Simulation summary

At the r2SCAN level, Sn8AuCuNi2 (space group P4/mmm, no. 123) ((1,1) superlattice) shows a calculated E_gap of 0.0 eV.
According to r2SCAN, NbSiC2 (space group Pmc21) has a calculated E_gap of 0.0 eV.
According to r2SCAN, cubic NbCaO3 has a calculated E_gap of 0.0 eV.
According to rSCAN, TiScGe (space group P4/nmm, no. 129) has a calculated E_gap of 0.0 eV.
According to r2SCAN, Sr2AgHgBi2 (space group P3m1) (1 + 1 superlattice) (remark: doubtful: it relaxed to a cell whose proportions differ from the given one's by over 8%) has a calculated E_gap of 0.0 eV.
As measured, SnS (orthorhombic layered, Pnma) has a band gap of 1.15 eV (80 K, optical absorption). At the vdW-DF2 level, SnS (stannous sulfide) (space group P21/m, no. 11) shows a calculated E_gap of 0.5 eV.
According to HSE06, CaSrRb2AsP (space group Pm, no. 6) ((2,2) superlattice) has a calculated E_gap of 1.8 eV.
According to HSE06, AlSe (aluminium monoselenide) (space group I4/mmm, no. 139) has a calculated E_gap of 0.8 eV.
At the PBEsol level, AgHf (space group P4/nmm, no. 129) shows a calculated E_gap of 0.0 eV.
When SbNbO4 (Pna21) is measured, the band gap is 3.1 eV (powder). According to M06, SbNbO4 (space group Cmc21, no. 36) has a calculated E_gap of 4.0 eV.
According to LDA, a sheet of Ag2BrI (two layers, turned 180°, I over Ag) has a calculated E_gap of 1.1 eV.
According to PBEsol, KRbGd2Se2S2 (space group Pm) (2 + 2 superlattice) has a calculated E_gap of 1.5 eV.